Q: What does r2SCAN+rVV10 give for C6H5O3N in No. 4?
A: The average volume per atom is 9.1 Å^3/atom.
When it is measured, the volume is 9.62 Å³/atom (200 K, diffraction).

Q: What does r2SCAN+rVV10 give for NaY2TiO5Cl in No. 129?
A: The formation energy from the elements is -3.36 eV/atom.

Q: What does r2SCANh give for Ag4O2N2S in No. 33?
A: The average volume per atom is 15.1 Å^3/atom.
Measurements on Ag4O2N2S (Pna21) find a volume of 14.97 Å³/atom (diffraction).

Q: What does r2SCAN+rVV10 give for a GaCr2O5(023) slab in No. 63?
A: The surface energy is 1.20 J/m2.

Task: estimate the r2SCAN+rVV10 result for Mg3Se2S in No. 164.
Answer: B0 72 GPa

Q: What does r2SCAN+rVV10 give for Cd6Zn(SH)S6Cl in No. 31?
A: The total magnetic moment per atom is 0.00 μB per atom.

Task: estimate the r2SCAN+U result for CrVTeO6 in P42nm.
Answer: formation energy from the elements -1.97 eV/atom

Task: estimate the r2SCAN+U result for V7(BO3)8 in No. 148.
Answer: total magnetic moment per atom 0.28 μB per atom

Q: What does r2SCAN+rVV10 give for CsRb2Mg2Cl7 in No. 139?
A: The calculated Eg is 5.45 eV.

Task: estimate the r2SCAN result for SrLaGaO4 (strontium lanthanum gallate) in No. 107.
Answer: total magnetic moment per atom 0.00 μB per atom

Q: What does r2SCAN+rVV10 give for BaB4 in No. 139?
A: The formation energy from the elements is -0.42 eV/atom.

Q: What does a fit to the RPA's screening (on r2SCAN's bands) give for Ti2OsIr2Ge2 in No. 122?
A: The range-separation parameter μ is 1.48 Å⁻¹.

Task: estimate the r2SCAN result for Y2MgPtW2O12 in No. 4.
Answer: G 88 GPa and Young's modulus E 225 GPa

Q: What does r2SCAN+rVV10 give for Rb6NaLiSi8 in P213 (no spin)?
A: The G is 8.5 GPa and the Young's modulus E is 22.2 GPa.

Task: estimate the the study of doping limits (r2SCAN, against HSE06's band edges) result for AlSi29C29N in No. 8.
Answer: E_CBM − E_pin for n-type doping 0.49 eV, p-type dopability limit above the valence band edge 0.49 eV and minimum of the electron and hole doping limits 0.49 eV

Q: What does r2SCANh give for NaTl7U2O10 in No. 1?
A: The crystal density is 8.97 g/cc.